DFT results

formula  space group  system  functional  remark  result  observed
NiAg<sub>2</sub>Cu<sub>4</sub>  I4mm, No. 107  (001) plane strained biaxially by -1.5%  GGA-PBEsol  doubtful  lattice strain perpendicular to the (001) planes 3.082 %  -
LiH  Fm-3m  -2.4% biaxial strain in the (111) plane  GGA-PBE  -  calculated minimum vertical band gap 2.949 eV  -
InBAs<sub>2</sub>  P-4m2, No. 115  -  GGA-PBE  without LO-TO splitting  highest-frequency Γ mode without LO–TO splitting 558 cm-1  -
Co<sub>2</sub>NiSi<sub>6</sub>  Immm, No. 71  -  GGA-PBE  -  unit-cell edge length a 3.795 Å; cell length b 5.384 Å; unit-cell parameter c 11.39 Å; theoretical density 4.923 g/cm3; mean NN distance 2.318 Å  -
SnRuPb2O6  I4/m  -  SCAN  doubtful: it includes the strain energy of another functional's geometry  formation energy from the elements -1.32 eV per atom  -
TiVO<sub>4</sub>  P2<sub>1</sub>/c, No. 14  (001) in-plane biaxial strain of +1.5%, no out-of-plane cell relaxation  LDA  -  mean NN distance 1.901 Å; minimum distance from O to its nearest neighbors 1.893 Å; maximum first-shell bond length around oxygen 1.976 Å  -
face-centered tetragonal In  -  (001) plane strained biaxially by -1.5%  GGA-PBE  -  volume per atom 27.6 Å³ per atom  unstrained In (I4/mmm): volume 26.14 Å³/atom (diffraction)
ScAlN<sub>2</sub>  P4/mmm, No. 123  uniaxial strain ∥ [100]: -1%  GGA-PBEsol  -  volume per atom 9.9 Å³ per atom  -
orthorhombic tridymite (SiO<sub>2</sub>)  C222<sub>1</sub>, No. 20  uniaxial strain ∥ [100]: +1.5%  GGA-PBE  -  mean lateral strain ε<sub>lat</sub> 0.239 %  -
Ta<sub>3</sub>NbN<sub>4</sub>O<sub>4</sub>  Cm, No. 8  -  WC  doubtful  m<sub>h</sub>* (harmonic average over directions) 1.174 m₀  -
Mg<sub>2</sub>GeBr<sub>6</sub>  -  nanosheet  HSE06@PBE  -  calculated minimum vertical band gap 4.298 eV  -
wurtzite MgO  P6<sub>3</sub>mc, No. 186  -  r²SCAN+D3(BJ)  -  relative energy (rocksalt phase = 0) 145.6 meV atom⁻¹  -
AlBNP  P3m1, No. 156  5 GPa  PET-OMAD-S+D3(BJ) (machine-learned potential)  -  stiffness matrix element C44 64.67 GPa  -
LaIr<sub>3</sub>  R-3m, No. 166  (0001) plane strained biaxially by +1.6%  r²SCAN+rVV10  doubtful: the average over energy may be far from the value at the Fermi level itself, and can even change the other way  mean density of states in a window of roughly ±0.4 eV centred on E<sub>F</sub> 0.807 states/eV per atom  -
HfTi3Nb2N6  P3m1  at 4 GPa  r²SCAN  -  mean density of states in a window of roughly ±0.4 eV centred on E<sub>F</sub> 0.408 states/eV per atom  -
InGaTe2H2  Pmm2  -  PET-MAD-S 1.6 (machine-learned potential)  -  softest optical mode frequency at q = 0 (negative if unstable) -120.5 cm-1  -